Calculated properties

| Compound | Symmetry | Functional | Result | expt. |
|---|---|---|---|---|
| Cs2ReF7 | C2/c | DFT-r2SCAN | on-site magnetic moment m_Re 0.98 μ_B | - |
| Co4TaSc3 | Pmmm | DFT-r2SCAN | on-site magnetic moment m_Ta -0.25 μ_B | - |
| Pd8Fe2Ge | C2/m | DFT-r2SCAN | on-site magnetic moment m_Fe 3.49 μ_B | - |
| MnSeF | P3m1 | r2SCAN+rVV10 | on-site magnetic moment m_Mn 3.83 μ_B; on-site magnetic moment m_Se -0.28 μ_B; on-site magnetic moment m_F 0.08 μ_B | - |
| AuPdRb2O4 | Amm2 | DFT-r2SCAN | on-site magnetic moment m_Pd 0.33 μ_B; on-site magnetic moment m_Au 0.06 μ_B | - |
| AlVMn2 | P4/mmm | DFT-r2SCAN | on-site magnetic moment m_Mn 3.28 μ_B; on-site magnetic moment m_V -2.10 μ_B; on-site magnetic moment m_Al -0.08 μ_B | AlVMn2 (Fm-3m): ordered moment 1.5 μB (for Mn, give or take 0.3, by neutron diffraction), ordered moment 0.9 μB (for V, by neutron diffraction) |
| AlGa2Sr8 | C2/m | DFT-r2SCAN | on-site magnetic moment m_Ga -0.05 μ_B; on-site magnetic moment m_Al -0.19 μ_B | - |
| ZnNi2Fe | P4/mmm | DFT-r2SCAN | on-site magnetic moment m_Fe 3.05 μ_B; on-site magnetic moment m_Ni 0.53 μ_B; on-site magnetic moment m_Zn -0.03 μ_B | - |